Computed values

Task: estimate the PBEsol result for CaCuIn (10-10) (space group No. 189) (film thickness 19.1 Å).
Answer: surface energy per unit area 0.98 J/m2

Q: What does r2SCAN give for Ag2Au4Ca (101) (space group No. 139) (film thickness 12.8 Å)?
A: The average nearest-neighbour interatomic distance is 2.811 angstrom, the slab thickness between the outermost nuclei is 11.00 angstrom and the shortest nearest-neighbor distance is 2.714 angstrom.

Task: estimate the BEEF-vdW result for AlGaGe2S6 (space group No. 149).
Answer: average electron effective mass 0.24 mₑ

Q: What does HSE06 give for the (010) surface of Pb3SSeTe (space group P21/m) (8.7 Å film)?
A: The average nearest-neighbour interatomic distance is 2.770 angstrom, the slab thickness between the outermost nuclei is 6.974 angstrom and the shortest nearest-neighbor distance is 2.603 angstrom.

In the lab, undoped MoO3 (orthorhombic alpha-MoO3, Pnma) shows a band gap of 3.2 eV.
Task: estimate the r²SCAN+rVV10 result for Co at the Mo position (site 1 of 2) in β′-molybdic oxide (space group No. 14) (1 in every 8 substituted).
Answer: calculated largest Eg near the Fermi energy 1.018 eV and calculated HOMO-LUMO energy gap ΔEHL 1.018 eV

Task: estimate the PET-MAD-S 1.6 (machine-learned potential) result for AgFPoRa (space group No. 129).
Answer: mean atomic volume 28.6 Å³/atom

Task: estimate the PBEsol result for Zn at the Ag position in Ag2CdS3SeSn (space group No. 8) (1 in every 8 substituted).
Answer: calculated largest Eg near the Fermi energy 0.467 eV and calculated HOMO-LUMO energy gap ΔEHL 0.000 eV

Task: estimate the PBEsol result for AgCu9 (space group No. 123).
Answer: elastic constant C33 191.3 GPa, elastic constant C44 78.02 GPa, νH 0.347, polycrystalline longitudinal elastic wave velocity vl 4.962 km s⁻¹, transverse wave speed cT in a polycrystalline solid 2.401 km s⁻¹ and θD from elastic constants 351.9 K

Q: What does HSE12 give for Ge4InNi3Y2 (space group No. 115)?
A: The calculated E_gap is 0.00 eV.

Q: What does PET-OMAD-S (machine-learned potential) give for La2Y3 (11-20) (space group No. 166) (film thickness 3.6 Å) (remark: doubtful: the cells may differ in a second way, such as a distortion that only some of them made, so their differences needn't come from the stated change)?
A: The surface energy per unit area is 0.97 J/m2.

Task: estimate the SOGGA result for the (100) surface of Ti2Pt3Zn (space group C2/m) (12.3 Å film) (remark: doubtful: it includes the strain energy of another functional's geometry).
Answer: surface energy per unit area 2.21 J/m2

Q: What does PBEsol give for B2GeNb4Sn (space group No. 187) (remark: without LO-TO splitting)?
A: The maximum zone-center phonon frequency (no LO-TO splitting) is 633 1/cm.

Task: estimate the HSE06+D3 result for a 2D sheet of PS2SeZn (space group No. 12) (1L nanosheet).
Answer: calculated E_gap 3.08 eV

Q: What does r2SCAN give for Cr at the Ge position (site 1 of 3) in Ge4Ir (space group No. 152) (1 in every 24 substituted)?
A: The substitution energy E_sub is 0.14 eV.

Task: estimate the rMS-RPBEl result for GePdTi (11-20) (space group No. 187) (film thickness 4.3 Å).
Answer: work function Φ 4.38 eV

Q: What does revTPSS give for the neutral Al vacancy (site 3 of 6) in Al2AsSb (space group No. 6) (24-site supercell, all Δμ = 0 relative to the elemental phases) (remark: doubtful: it includes the strain energy of another functional's geometry)?
A: The formation energy is 2.26 eV.